Co3O4 in Fd-3m
functional: rVV10
unit-cell edge length a: 8.155 angstrom
observed: a = 8.07 Å (spinel)

Heusler Ru2MnGa in Fm-3m
functional: AM05
unit-cell edge length a: 5.905 angstrom
observed: a = 5.992 Å (L21, 298 K)

α-Mg3Bi2 in P-3m1
functional: r2SCAN+D4
unit-cell edge length a: 4.646 angstrom
cell parameter along the c axis: 7.373 angstrom
observed: a = 4.675, c = 7.416 Å (α (low-temperature), La2O3 type)

FeV2O4 in Fd-3m
functional: PBE+D3
remark: D3 may have made this false
unit-cell edge length a: 8.345 angstrom
observed: a = 8.47 Å (spinel)

orthorhombic indium monoiodide in Cmcm
functional: revPBE
remark: it relaxed far from the starting structure
unit-cell edge length a: 5.086 angstrom
unit-cell edge length b: 19.434 angstrom
cell parameter along the c axis: 5.098 angstrom
observed: a = 4.75, b = 12.76, c = 4.91 Å (diffraction, on the paper's own axes)

monoclinic NaAsS2 in P2_1/c
functional: B3LYP
remark: it relaxed far from the starting structure
unit-cell edge length a: 6.086 angstrom
unit-cell edge length b: 11.894 angstrom
cell parameter along the c axis: 5.722 angstrom
unit cell parameter beta: 87.93 deg

orthorhombic Mg2GeSe4 in Pnma
functional: vdW-DF3-opt2
unit-cell edge length a: 13.476 angstrom
unit-cell edge length b: 7.845 angstrom
cell parameter along the c axis: 6.349 angstrom

Zn2PN3 in Cmc21
functional: r2SCAN+D4
unit-cell edge length a: 9.294 angstrom
unit-cell edge length b: 5.427 angstrom
cell parameter along the c axis: 4.914 angstrom
observed: a = 9.378, b = 5.477, c = 4.924 Å (powder X-ray diffraction, on the paper's own axes)